Calculated properties

Q: What does DFT-PBEsol give for the (110) surface of Zr5Fe4Co (space group P4/mmm) (8.9 Å film)?
A: The average distance from each atom to its closest neighbor is 2.599 angstrom, the height difference between the highest and lowest nuclei in the film is 6.750 angstrom and the minimum interatomic distance is 2.506 angstrom.

Q: What does DFT (r2SCAN) give for rhombohedral zinc metasilicate (space group R3c, rhombohedral)?
A: The computed band gap E_g is 4.58 eV.

Task: estimate the r2SCAN-L result for a neutral S vacancy (next to 3 Cr and 1 In) in cubic AuInCr₄S₈ (space group F-43m, cubic) (28-atom cell, from the pure elements) (remark: doubtful: it includes the strain energy of another functional's geometry).
Answer: formation energy E_f 2.58 eV

Q: What does DFT (LDA) give for monoclinic RbSc₅Te₇Se (space group Cm, monoclinic) (remark: doubtful: it includes the strain energy of another functional's geometry)?
A: The enthalpy of formation is -1.35 eV per atom.

Q: What does DFT (r2SCAN) give for YLu5Ru4Ni2 (space group I4/mmm)?
A: The volume per atom is 18.2 Å³/atom.

Task: estimate the hybrid DFT (HSE06) result for a La atom occupying a Sr lattice site in melilite-type distrontium magnesium disilicate (1 in 8).
Answer: computed largest eigenvalue gap in the neighborhood of the Fermi level 6.124 eV and computed energy gap between occupied and unoccupied states 0.000 eV
Experimentally, undoped Sr2MgSi2O7 (P-421m) has an optical gap of 7.0 eV (roughly, between 10 K and room temperature, from the excitation spectra of Eu²⁺).

Task: estimate the DFT (r2SCAN) result for cubic ordered Hf₀.₅Zr₀.₅W₂ (space group F-43m, cubic).
Answer: volume per atom 18.3 Å³/atom

Q: What does DFT (r2SCAN) give for a neutral Ca vacancy in CaMg6La (space group P-6m2) (48-atom cell, from the pure elements)?
A: The formation energy E_f is 1.43 eV.

Q: What does hybrid DFT (HSE06) give for a (100)-oriented surface of tetragonal Rh₄Zn₃Sb (space group I4/mmm, tetragonal) (10.8 Å film)?
A: The density of states N(E) averaged over approximately E_F ± 0.2 eV is 0.327 states/eV per atom.

Q: What does DFT-PBEsol give for Mo substituting for Nb in ScNbO4 (space group Pnc2) (1 in 4)?
A: The net spin magnetisation per cell is 1 Bohr magnetons and the largest single-site spin moment (m_max) is 0.500 Bohr magnetons.

Q: What does hybrid DFT (HSE06) give for ilmenite cadmium metastannate?
A: The enthalpy of formation is -1.49 eV per atom.

Q: What does DFT (r2SCAN) give for a neutral Al vacancy in cubic MnAuCuAl (space group F-43m, cubic) (32-atom cell)?
A: The mean outward displacement of first-shell atoms from the defect site is -0.050 angstrom and the max. displacement of host atoms is 0.067 angstrom.

Q: What does DFT-PBEsol give for a neutral V-on-Ru antisite (site 1 of 2) in VWRu6 (space group P-6m2) (24-atom cell, from the pure elements)?
A: The formation energy E_f is -0.17 eV.

Q: What does MACE-MPA-0 (machine-learned potential) give for a S atom occupying a N lattice site in hexagonal CrMo₂CN₂ (space group P-6m2, hexagonal) (1 in 8)?
A: The ΔE_sub is 1.02 eV.

Q: What does hybrid DFT (HSE06) give for a (010)-oriented surface of monoclinic CaIrO₄ (space group P2₁/c, monoclinic) (5.1 Å film)?
A: The electron affinity (EA) is 5.07 eV.

Task: estimate the DFT (r2SCAN) result for a Zn atom occupying a Si lattice site in tetragonal ditantalum silicide (space group I4/mcm, tetragonal) (1 in 8).
Answer: ΔE_sub 1.45 eV

Task: estimate the hybrid DFT (HSE06) result for a Mn atom occupying an Ag lattice site in tetragonal Ba₂RhAgN (space group P4/mmm, tetragonal) (1 in 6).
Answer: density of states N(E) averaged over approximately E_F ± 0.4 eV 0.363 states/eV per atom, spin polarization ratio near the Fermi energy -4.65 %, net spin magnetisation per cell 5.066 Bohr magnetons and largest single-site spin moment (m_max) 5.067 Bohr magnetons

Q: What does DFT (r2SCAN) give for rhombohedral ordered Mg₀.₈₇₅Zn₀.₁₂₅O (space group R-3m, rhombohedral)?
A: The lattice parameter a is 2.974 angstrom and the c-axis length is 58.26 angstrom.

Q: What does DFT-PBEsol give for monoclinic Al₂Ga₃N₃As₂ (space group C2, monoclinic)?
A: The energy of mixing ΔE_mix (reference states: Al₅N₃As₂ and Ga₅N₃As₂, both in space group C2) is -38.63 meV per atom.

Task: estimate the DFT (r2SCAN) result for tetragonal Cu₂ZnBr₄ (space group I-42m, tetragonal).
Answer: volume per atom 25.4 Å³/atom

Q: What does AM05 give for orthorhombic Nb₂WGe₆ (space group C222, orthorhombic)?
A: The density of states N(E) averaged over approximately E_F ± 0.4 eV is 0.356 states/eV per atom.

Task: estimate the hybrid DFT (HSE06) result for a (100)-oriented surface of tetragonal Cu₂CdSiS₄ (space group I-42m, tetragonal) (5.4 Å film).
Answer: surface energy γ 0.74 J/m2

Task: estimate the PET-MAD-S 1.6 (machine-learned potential) result for the (100) surface of Hf3Al2 (space group P42/mnm) (3.7 Å film).
Answer: surface energy γ 2.13 J/m2

Q: What does r2SCAN+SOC give for a Bi atom occupying a Cu lattice site in tetragonal copper monoxide (space group P4₂/mmc, tetragonal) (1 in 16)?
A: The ΔE_sub is 0.91 eV.